DFT results

Q: What does r²SCAN give for CrNi$_{15}$Sb$_4$ in #11?
A: The ρ$_{calc}$ is 9.62 g/cc, the ΔE vs. competing phases is 39 meV atom⁻¹, the E$_{coh}$ per atom is 4.24 eV atom⁻¹ and the N(E$_F$) is 0.76 per eV per atom.

Task: estimate the r2SCANh result for Co$_3$Mg$_4$O$_{32}$P$_8$SnSr$_4$ in #1.
Answer: volume 12.0 Å³/atom

Task: estimate the r2SCAN+rVV10 result for Ca$_3$Hf$_4$O$_{12}$Sr in #6.
Answer: E$_{form}$ -3.70 eV atom⁻¹

Task: estimate the r²SCAN result for InNbPd$_6$ in #123.
Answer: magnetization M 0.00 μ_B/atom

Q: What does r²SCAN give for 4H-tin disulfide in #186?
A: The theoretical lowest direct bandgap is 1.99 eV and the theoretical E$_g$^SOC is 1.78 eV.
In experiments on it, the band gap is 2.22 eV (4-layer polytype, optical absorption). In experiments on SnS2 (P-3m1), the smallest direct gap is 2.88 eV (optical measurement).

Q: What does r²SCAN give for Ba$_2$MgN$_2$ in #139?
A: The ρ$_{calc}$ is 4.57 g/cc, the ΔE vs. competing phases is 216 meV atom⁻¹ and the E$_{coh}$ per atom is 3.58 eV atom⁻¹.

Q: What does a fit to the RPA's screening (on r2SCAN's bands) give for K2SO3 in P-3m1?
A: The inverse screening radius is 1.37 Å⁻¹.

Task: estimate the r²SCAN result for Cu$_2$MnSnTe$_4$ in #121.
Answer: theoretical lowest direct bandgap 0.26 eV

Q: What does r2SCAN+rVV10 give for AgGaSe$_5$Zn$_3$ in #1?
A: The magnetization M is 0.00 μ_B/atom.

Task: estimate the HSE06 result for Na2UGeO6 in P21/m.
Answer: theoretical lowest direct bandgap 4.08 eV and theoretical E$_g$^SOC 3.79 eV

Task: estimate the r²SCAN result for the Pd$_4$SbSi(210) surface in #62.
Answer: vacuum work function 4.75 eV

Q: What does r2SCAN+rVV10 give for the KLuTe$_3$Zn(011) surface in #63?
A: The surface energy per unit area is 0.43 J/m2.

Task: estimate the r²SCAN result for the In$_7$Ir$_2$La(105) surface in #139.
Answer: surface energy per unit area 0.91 J/m2

Q: What does r2SCAN+rVV10 give for HfO$_4$Pb in #88?
A: The theoretical VBM–CBM gap is 1.94 eV.

Q: What does r²SCAN give for TbScO3 in Pnma (remark: 4f moments left out)?
A: The magnetization M is 0.00 μ_B/atom.

Task: estimate the r²SCAN result for C$_2$Ca$_{11}$N$_{10}$ in #136.
Answer: magnetization M 0.00 μ_B/atom